Calculated properties

According to DFT-r2SCAN, the Ir_Si defect in cubic perovskite SrSiO3 (1/8 substitution) has a unit cell dimension a of 3.699 Å, a doped-site bond distance d_avg, averaged over the 6 nearest neighbours of 1.983 Å and a lattice volume change on a per-atom basis of 3.459 %.

According to DFT-r2SCAN, Hf substituting for Cu in stannite Cu2HgSnSe4 in I-42m (1 in 8) has a unit cell dimension a of 5.907 Å, a cell length c of 11.85 Å, a doped-site bond distance d_avg, averaged over the 4 nearest neighbours of 2.533 Å and a lattice volume change on a per-atom basis of 4.616 %.

At the DFT-r2SCAN level, Sc3Pd2Zn7 in No. 12 shows a unit cell dimension a of 8.948 Å, a b of 5.165 Å and a cell length c of 8.954 Å.

According to DFT-r2SCAN, the Pb_In defect (site 1 of 2) in InGaPAs in No. 3 (1/6 substitution) has a unit cell dimension a of 5.794 Å, a b of 5.887 Å, a cell length c of 9.142 Å, a doped-site bond distance d_avg, averaged over the 4 nearest neighbours of 2.719 Å and a lattice volume change on a per-atom basis of 2.058 %.

At the DFT-PBEsol level, the Zn_Fe defect in Fe2AlGe in No. 225 (1/16 substitution) shows a unit cell dimension a of 5.684 Å, a doped-site bond distance d_avg, averaged over the 8 nearest neighbours of 2.562 Å and a lattice volume change on a per-atom basis of 1.534 %.

According to DFT-r2SCAN, the Zn_Mn defect in full-Heusler MnCo2Sn (1/8 substitution) has a unit cell dimension a of 5.961 Å, a doped-site bond distance d_avg, averaged over the 8 nearest neighbours of 2.573 Å and a lattice volume change on a per-atom basis of 0.523 %.

At the DFT-r2SCAN level, Be3ZnO4 in No. 121 shows a unit cell dimension a of 4.021 Å and a cell length c of 7.838 Å.

At the DFT-r2SCAN level, cubic BaSi2 shows a unit cell dimension a of 6.737 Å. Measurements on it find a = 6.715 Å.

At the DFT-r2SCAN level, Hg substituting for Ga (4-fold site) in La2Pd4Ga3Si in C222 (1 in 9) shows a unit cell dimension a of 6.138 Å, a b of 6.423 Å, a cell length c of 9.920 Å, a doped-site bond distance d_avg, averaged over the 4 nearest neighbours of 2.681 Å and a lattice volume change on a per-atom basis of 1.268 %.

According to DFT-r2SCAN, the S_P defect (next to 3 Ga and 1 In) in InGa2P3 in No. 3 (1/12 substitution) has a unit cell dimension a of 5.641 Å, a b of 5.654 Å, a cell length c of 8.822 Å, a doped-site bond distance d_avg, averaged over the 4 nearest neighbours of 2.497 Å and a lattice volume change on a per-atom basis of 0.963 %.

According to DFT-r2SCAN, Pb3Ti2SnO9 in No. 8 has a unit cell dimension a of 9.978 Å, a b of 5.629 Å, a cell length c of 6.944 Å, a density of 8.348 g/cm^3, a mean nearest-neighbour distance of 2.032 Å and an angle β between the conventional lattice vectors a and c of 91.19 deg.

According to DFT-r2SCAN, the O_C defect (next to 3 Al and 3 Ti) in Al4Ti3C6 in No. 166 (O doping level: 16.7%) has a unit cell dimension a of 3.225 Å, a cell length c of 47.59 Å, a doped-site bond distance d_avg, averaged over the 6 nearest neighbours of 2.337 Å and a lattice volume change on a per-atom basis of 1.777 %.

According to DFT-r2SCAN, the Ta_Ti defect in TiWPt2Si4 in No. 123 (1/4 substitution) has a unit cell dimension a of 4.144 Å, a cell length c of 6.536 Å, a doped-site bond distance d_avg, averaged over the 14 nearest neighbours of 2.857 Å and a lattice volume change on a per-atom basis of 0.358 %.

At the DFT-PBEsol level, the Cu_Cr defect in CrRh3 in No. 221 (1/8 substitution) shows a unit cell dimension a of 3.737 Å, a doped-site bond distance d_avg, averaged over the 12 nearest neighbours of 2.668 Å and a lattice volume change on a per-atom basis of -0.192 %.

At the DFT-r2SCAN level, TiMo6Al in No. 12 shows a unit cell dimension a of 9.891 Å, a b of 3.157 Å and a cell length c of 8.860 Å.

At the DFT-r2SCAN level, the Ag_Cd defect in chalcopyrite CdGeAs2 (1/10 substitution) shows a unit cell dimension a of 5.978 Å, a cell length c of 11.25 Å, a doped-site bond distance d_avg, averaged over the 4 nearest neighbours of 2.565 Å and a lattice volume change on a per-atom basis of -0.526 %.

At the DFT-r2SCAN level, the As_Mg defect (4-fold site) in Mg3Nb6O11 in No. 164 (1/6 substitution) shows a unit cell dimension a of 6.069 Å, a cell length c of 7.492 Å, a doped-site bond distance d_avg, averaged over the 4 nearest neighbours of 2.026 Å and a lattice volume change on a per-atom basis of 1.017 %.

According to DFT-r2SCAN, Ba2MgCu2 in P4/mbm has a unit cell dimension a of 8.229 Å and a cell length c of 4.509 Å.

At the DFT-PBEsol level, TmVO4 in No. 141 shows a unit cell dimension a of 7.054 Å, a cell length c of 6.195 Å, a density of 6.117 g/cm^3, a mean nearest-neighbour distance of 1.799 Å and a separation of the closest pair of atoms of 1.706 Å. Experimentally, it has a = 7.014, c = 6.223 Å (tetragonal).

According to DFT-r2SCAN, K2NiF4-type Ca2SiO4 in I4/mmm has a unit cell dimension a of 3.566 Å and a cell length c of 11.64 Å. Experiment gives it a = 3.564, c = 11.66 Å (powder).

According to DFT-r2SCAN, the Au_Hg defect (site 2 of 2) in CuHg2AlS4 in No. 82 (1/10 substitution) has a unit cell dimension a of 5.648 Å, a cell length c of 10.87 Å, a doped-site bond distance d_avg, averaged over the 4 nearest neighbours of 2.503 Å and a lattice volume change on a per-atom basis of -0.656 %.

At the DFT-r2SCAN level, Mg substituting for Ag (next to 6 Al and 3 Y) in YAgAl in P31m (1 in 9) shows a unit cell dimension a of 7.255 Å, a cell length c of 4.239 Å, a doped-site bond distance d_avg, averaged over the 9 nearest neighbours of 2.881 Å and a lattice volume change on a per-atom basis of 0.980 %.

According to DFT-r2SCAN, the Pt_Au defect (site 2 of 4) in Au4AgCu2Sn5 in No. 156 (1/12 substitution) has a unit cell dimension a of 4.231 Å, a cell length c of 16.16 Å, a doped-site bond distance d_avg, averaged over the 8 nearest neighbours of 2.788 Å and a lattice volume change on a per-atom basis of -0.755 %.

At the DFT-r2SCAN level, MgHf2C in R3m shows a unit cell dimension a of 3.278 Å, a cell length c of 23.51 Å, a density of 8.956 g/cm^3, a mean nearest-neighbour distance of 2.511 Å and a separation of the closest pair of atoms of 2.252 Å.

At the DFT-HSE06 level, P substituting for O in ScOF in Pnma (1 in 16) shows a unit cell dimension a of 7.439 Å, a b of 3.451 Å, a cell length c of 5.443 Å, a doped-site bond distance d_avg, averaged over the 4 nearest neighbours of 2.478 Å and a lattice volume change on a per-atom basis of 4.420 %.

At the DFT-r2SCAN level, the Ni_Si defect in CaRhSi in No. 129 (1/8 substitution) shows a unit cell dimension a of 4.130 Å, a cell length c of 6.899 Å, a doped-site bond distance d_avg, averaged over the 4 nearest neighbours of 2.586 Å and a lattice volume change on a per-atom basis of 0.400 %.

At the DFT-PBEsol level, Zn4Al in C2/m shows a unit cell dimension a of 4.800 Å, a b of 2.727 Å, a cell length c of 11.25 Å, a density of 6.563 g/cm^3, a mean nearest-neighbour distance of 2.704 Å and a mean interatomic distance between aluminum and its 12 nearest neighbouring atoms of 2.765 Å.

At the DFT-PBEsol level, Si substituting for Al in Pd2Al in Pnma (1 in 8) shows a unit cell dimension a of 5.406 Å, a b of 4.037 Å, a cell length c of 7.750 Å, a doped-site bond distance d_avg, averaged over the 10 nearest neighbours of 2.610 Å and a lattice volume change on a per-atom basis of -0.310 %.

According to DFT-PBEsol, a (100) film of IrO2 (about 9 Å thick) has a unit cell dimension a of 3.165 Å, a b of 4.485 Å, a mean nearest-neighbour distance of 1.947 Å and a height difference Δz between the highest and lowest atoms of 8.643 Å.

At the r2SCAN+rVV10 level, the I_Se defect (site 3 of 3) in W3MoSe3Te5 in No. 8 (1/6 substitution) shows a unit cell dimension a of 28.88 Å, a b of 3.454 Å, a cell length c of 6.019 Å, a doped-site bond distance d_avg, averaged over the 3 nearest neighbours of 2.807 Å and a lattice volume change on a per-atom basis of 1.966 %.

At the DFT-r2SCAN level, the Sc_Fe defect in L12 Fe3Ge (1/24 substitution) shows a unit cell dimension a of 3.691 Å, a doped-site bond distance d_avg, averaged over the 12 nearest neighbours of 2.697 Å and a lattice volume change on a per-atom basis of 2.031 %.

At the DFT-r2SCAN level, IrIn8O8 in I4/mmm shows a unit cell dimension a of 7.258 Å and a cell length c of 10.26 Å.